First-principles data

Measurements on SiO2 (amorphous) find an electron mass of 0.5 m_e (film, tunnelling effective mass, thermally grown thin oxide, Fowler-Nordheim tunnelling). According to TASK, high quartz (silicon(IV) oxide) has an electron effective mass of 0.54 m_e.
According to optB88-vdW, a Nb atom occupying a Ta lattice site (NbTa) (next to 3 S and 3 Se) in TaWS2Se2 (space group P3m1) (sublattice concentration 1/6) has a density of states within about 0.4 eV of the Fermi level of 0.350 states/eV per atom.
According to DFT-r2SCAN, a Te atom occupying an I lattice site (TeI) (next to 6 Na) in ordered K0.25Na0.75I (space group Pm-3m) (sublattice concentration 1/16) has a net spin moment of the cell of 0.996 μB and a largest spin moment on one atom of 0.416 μB.
According to r2SCAN+rVV10, W2Re2S4Te3Se (space group Pm) (remark: doubtful: it includes the strain energy of another functional's geometry) has an energy of mixing from WReS2Se2 and WReS2Te2 in the Pm structure of -0.637 meV/atom.
According to PW91, a two-dimensional crystal of MoW3P4Br4 (remark: doubtful: it includes the strain energy of another functional's geometry) has a formation energy of -0.09 eV/atom.
Measurements on Ag2O (Pn-3m) find a volume of 17.50 Å³/atom (diffraction). According to revPBE, cubic Ag2O (space group Pn-3m) has a volume of 19.5 Å³/atom.
According to DFT-PBEsol, the matlockite-type BaFI (100) surface (space group P4/nmm) (13.8 Å slab) has a surface energy of 0.36 J/m2.
At the HSE06@PBE level, K2O (space group P-3) shows a calculated band gap of 3.17 eV.
In the lab, ZnAl2O4 (Fd-3m) shows a = 8.086 Å (spinel, X-ray diffraction). At the DFT-PBEsol level, gahnite (zinc aluminate) shows a lattice constant a of 8.097 Å.
At the DFT-HSE06 level, a sheet of W3MoS6Se2 (space group Cm) (2 layers) (remark: doubtful) shows an electron affinity of 4.24 eV.
At the DFT-HSE06 level, a two-dimensional crystal of Be2PI (space group R3m) (number of layers: 1) shows a calculated smallest direct gap of 3.288 eV.
Measurements on WSi2 (I4/mmm) find a work function of 4.62 eV. According to DFT-PBEsol, the tetragonal tungsten silicide (110) surface (space group I4/mmm) (4.6 Å slab) has a work function of 4.49 eV.
At the DFT-PBEsol level, the ordered W0.5Mo0.5Si (10-10) surface (space group P-3m1) (8.1 Å slab) shows a work function of 4.67 eV.
At the DFT (LDA) level, the neutral I vacancy (VI) (next to 1 Cd and 1 Hg) in ordered Cd0.25Hg0.75I2 (space group P-42m) (cell size N_atoms = 24) (remark: doubtful: a missing or small moment may come from starting with too little spin, or none) shows a calculated widest gap near the Fermi level of 0.617 eV and a calculated gap between filled and empty levels of 0.000 eV.
According to DFT (LDA), a Mn atom occupying a Si lattice site (MnSi) in zinc-blende Si0.5Ge0.5 (sublattice concentration 1/16) has a net spin moment of the cell of 3 μB and a largest spin moment on one atom of 3.779 μB.
At the DFT-PBE level, Au2Ag3Pd3In2 (space group Pm) (remark: doubtful: it includes the strain energy of another functional's geometry) shows a formation energy of -0.06 eV/atom.